We ran rev-vdW-DF2 on MoSeTe3W (P3m1) (+2.25% shear strain between [11-20] and [1-100]) and found that its mean nearest-neighbour distance is 2.666 Å, its shortest Mo–neighbor distance in the first coordination shell is 2.712 Å and its distance from molybdenum to the furthest atom in its first coordination sphere is 2.729 Å.
When B6N5P (Cm) (-2% biaxial strain in the (010) plane) is calculated with HSE06@PBE, the theoretical E_gap is 2.56 eV.
We ran Stillinger-Weber (force field) on zinc-blende CdSe (F-43m) and found that its V/N is 27.7 Å^3/atom. When CdSe (P63mc) is measured, the volume is 28.05 Å³/atom (diffraction).
We ran r2SCAN meta-GGA on Co2Fe2Mn (Fmmm) (remark: doubtful: it includes the strain energy of another functional's geometry) and found that its formation energy per atom is 0.06 eV/atom.
We ran HSE06@PBE on HfO4Sn (P4/mmm) and found that its theoretical lowest direct band-gap energy E_dir is 2.252 eV.
When elpasolite Cl6Cs2LiY (Fm-3m) is calculated with PET-OMAD-S+D3(BJ) (machine-learned potential), the V/N is 26.3 Å^3/atom. Experimentally, it has a volume of 28.82 Å³/atom (diffraction).
When IrSe2 (P42/mnm) is calculated with DFT (PBE), the c-axis resistivity scaling figure of merit (ρ_0λ) is 12.56 10⁻¹⁶ Ω m².
We ran rev-vdW-DF2 on GePb3Te4 (Cm) (at 3 GPa) and found that its electron effective mass m* is 0.23 m₀.
When GeNi2Si (Pmn2_1) (+2.4% uniaxial strain along [001], other dimensions held) is calculated with DFT (PBE), the mean nearest-neighbour distance is 2.335 Å, the shortest Ge–neighbor distance in the first coordination shell is 2.378 Å and the distance from germanium to the furthest atom in its first coordination sphere is 2.787 Å.
When Cd4Se3Te (P3m1) (-3% uniaxial strain along [0001]) is calculated with PET-OMat-S+D3(BJ) (machine-learned potential), the energy relative to the unstrained structure is 4.318 meV/atom and the longitudinal stress in uniaxial tension (+) or compression (−) is -1.499 GPa.
When orthorhombic Ca2Si (Pnma) is calculated with DFT (PBEsol), the cell length a is 7.464 Å, the unit-cell edge length b is 4.790 Å, the lattice parameter c is 8.941 Å, the mass density is 2.249 g/cm3, the mean nearest-neighbour distance is 3.000 Å and the shortest Ca–neighbor distance in the first coordination shell is 2.957 Å. Experimentally, it has a = 7.691, b = 4.817, c = 9.048 Å (powder, diffraction, on the paper's own axes) and a density of 2.12 g/cm³ (X-ray density).
We ran PBE+D3(BJ) on Hf3S8Sn (P-3m1) (+2% biaxial strain in the (0001) plane) and found that its V/N is 22.4 Å^3/atom.